First-principles data

crystal	symmetry	system	measured	functional	remark	result
Co2Pt4AuCu	P4mm	-3% biaxial strain in the (110) plane	-	DFT-r2SCAN	-	density of states within about 0.2 eV of the Fermi level 0.712 states/eV per atom; spin polarisation near the Fermi level -52.22 %; largest spin moment on one atom 2.245 μB; energy relative to the unstrained cell 17.00 meV/atom; mean in-plane stress, positive in tension -7.010 GPa
beta-BiI	C2/m, no. 12	-	volume 39.78 Å³/atom (diffraction)	DFT (LDA)	-	volume 36.7 Å³/atom
Ga$_{2}$ZnCu$_{9}$	P4/mmm, no. 123	-	-	vdW-DF-C09	-	density of states within about 0.4 eV of the Fermi level 0.263 states/eV per atom
In$_{4}$NAs$_{3}$	P3m1, no. 156	ε_[0001] = +3%, uniaxial	-	v2-sregTM	-	density of states within about 0.2 eV of the Fermi level 0.109 states/eV per atom
NbNi5Mo6	Immm	-	-	DFT-PBEsol	-	density of states within about 0.4 eV of the Fermi level 1.196 states/eV per atom
Zn$_{2}$Cd$_{5}$Se$_{7}$	R3m, no. 160	ε$_{biax}$ = +1.5% in the (0001) plane, all other strains zero	-	DFT-r2SCAN	-	electron effective mass 0.10 m_e
MnVSe3	P21/m	-	-	rVV10	without LO-TO splitting	highest zone-center phonon 300 cm-1
Rb2Cu2STe	Amm2	-	-	DFT-HSE06	-	formation energy -0.79 eV/atom
Cu$_{4}$P$_{6}$N$_{12}$O	I-43m, no. 217	-	-	DFT-r2SCAN	-	lattice constant a 7.982 Å; density 4.077 g/cm³; mean distance to the nearest neighbour 1.707 Å
ZnCu$_{2}$W	P4/mmm, no. 123	-	-	DFT-HSE06	-	calculated band gap 0.00 eV
PtN$_{2}$O$_{2}$	R-3m, no. 166	ε_[1-100] = +2.4%, uniaxial	-	vdW-DF-cx	-	energy relative to the unstrained cell 3.579 meV/atom; uniaxial stress, positive in tension 4.151 GPa
HfSc$_{8}$P$_{6}$	R-3, no. 148	pressurized to 1.5 GPa	-	DFT (LDA)	-	density of states within about 0.4 eV of the Fermi level 0.518 states/eV per atom
ZrBi$_{2}$Ag$_{2}$O$_{4}$Se$_{2}$	I4/mmm, no. 139	biaxially strained by -0.75% in the (001) plane	-	DFT-PBEsol	doubtful	extinction coefficient at 589 nm 0.707
SnMg$_{3}$Si$_{2}$O$_{8}$	C2/m, no. 12	biaxially strained by -1% in the (100) plane	-	DFT-r2SCAN	-	calculated band gap 2.45 eV
Cr$_{2}$Mg$_{2}$O$_{7}$	C2/m, no. 12	FM configuration	-	DFT-HSE06	-	largest spin moment on one atom 1.236 μB
FeCo	Pnma	on the lattice of TiCo	unstrained FeCo (phase not stated): saturation moment per atom 2.4 μB (293 K)	DFT-HSE06	-	magnetic moment 2.56 μB/atom